{"compound": "MnSe", "space_group": "R-3m", "method": "DFT-PBEsol", "lattice constant a [Å]": 3.758, "lattice constant c [Å]": 9.150}
{"compound": "Ge2Sb2Se5", "space_group": "#8", "method": "DFT (LDA)", "volume [Å³/atom]": 25}
{"compound": "NbTiN2", "space_group": "P-3m1", "system": "(10-10) surface, 7.6 Å film", "method": "DFT-r2SCAN", "density of states within about 0.2 eV of the Fermi level [states/eV per atom]": 0.550}
{"compound": "Ti2IrPtSi4", "space_group": "#6", "system": "substitutional hafnium on the titanium site (site 1 of 2), +1.5% biaxial strain in the (100) plane (indexed on the ordered cell), 25% Hf doping", "method": "DFT-PBE", "density of states within about 0.4 eV of the Fermi level [states/eV per atom]": 0.438}
{"compound": "InScSe3(11-20) slab", "space_group": "#194", "system": "film 8.6 angstroms in thickness", "method": "rev-vdW-DF2", "electron affinity [eV]": 4.4}
{"compound": "LaSbTe(100) slab", "space_group": "#129", "system": "film 11.1 angstroms in thickness", "method": "PW91", "remark": "doubtful: it includes the strain energy of another functional's geometry", "surface energy [J/m2]": 0.8}
{"compound": "Hf4SSe6Te", "space_group": "#6", "system": "neutral selenium monovacancy (site 1 of 6), calculated in a cell of 24 atoms", "method": "DFT (LDA)", "remark": "doubtful: the moment doesn't fit the electron count, so bands are partly filled on this k-mesh", "net spin moment of the cell [μB]": 1.379, "largest spin moment on one atom [μB]": 0.343}
{"compound": "InAl2P3", "system": "slab cut parallel to the (010) plane, roughly 12 Å in thickness, a {110} face of the cubic parent, outermost phosphorus substituted with antimony", "method": "RPBE", "electron affinity [eV]": 4.1}
{"compound": "Mg2HgZnO4", "space_group": "Amm2", "system": "neutral Mg vacancy, 32-atom cell, from the pure elements", "method": "MACE-MPA-0 (machine-learned potential)", "formation energy [eV]": 6.4}
{"compound": "CrGeTe2(10-10) slab", "space_group": "#164", "system": "film 14.4 angstroms in thickness", "method": "DFT-PBE", "density of states within about 0.2 eV of the Fermi level [states/eV per atom]": 0.328, "spin polarisation near the Fermi level [%]": 85.26, "largest spin moment on one atom [μB]": 3.613}
{"compound": "InGaAl2N4", "space_group": "#17", "method": "HSE06@PBE", "calculated widest gap near the Fermi level [eV]": 2.989, "calculated gap between filled and empty levels [eV]": 2.989}
{"compound": "WCoAl(0001) slab", "space_group": "#151", "system": "film 8.5 angstroms in thickness", "method": "DFT (LDA)", "surface energy [J/m2]": 2.1}
{"compound": "NbWMo", "space_group": "P3m1", "method": "r2SCAN+D3(BJ)-ATM", "density of states within about 0.4 eV of the Fermi level [states/eV per atom]": 0.467}
{"compound": "CaPtGa", "space_group": "Pnma", "method": "PET-OMat-S (machine-learned potential)", "volume [Å³/atom]": 20, "measured": "volume = 20.14 Å³/atom (diffraction)"}
{"compound": "Pt(110) slab", "system": "film 12.5 angstroms in thickness", "method": "EAM (force field)", "surface energy [J/m2]": 1.8, "measured": "Pt (Fm-3m): mean surface energy = 2.28 J/m² (polycrystal)"}
{"compound": "FePtNi2(110) slab", "space_group": "#47", "system": "film 8.5 angstroms in thickness", "method": "EAM (force field)", "surface energy [J/m2]": 2.2}